Simulation summary

PBE gives PtNiGeSi in Pm (-1.2% biaxial strain in the (001) plane) a volume of 14 Å³ per atom.
PBEsol+U gives cubic strontium molybdenum trioxide in Pm-3m, No. 221 a volume of 12 Å³ per atom.
PET-OMat-S (machine-learned potential) gives HfMoN2 in P-6, No. 174 a volume of 12 Å³ per atom.
PET-OMat-S (machine-learned potential) gives barium aluminum tantalate in P4/mmm, No. 123 (P = 12 GPa) a volume of 12 Å³ per atom.
Experimentally, unstrained NaMnO2 (C2/m) has a volume of 10.70 Å³/atom (diffraction). PBEsol predicts that sodium manganese(III) oxide in P2/c, No. 13 (ε_biax = -1.6% in the (010) plane) has a volume of 10 Å³ per atom.
PBEsol predicts that HfZr3S8 in C2/m, No. 12 has a volume of 18 Å³ per atom.
r2SCAN+D4 gives CdZn3S4 in P3m1, No. 156 (ε_biax = -0.75% in the (10-10) plane) a volume of 21 Å³ per atom.
PBE+U predicts that Gd2Tl2SbBi3 in P6/mmm, No. 191 has a volume of 32 Å³ per atom.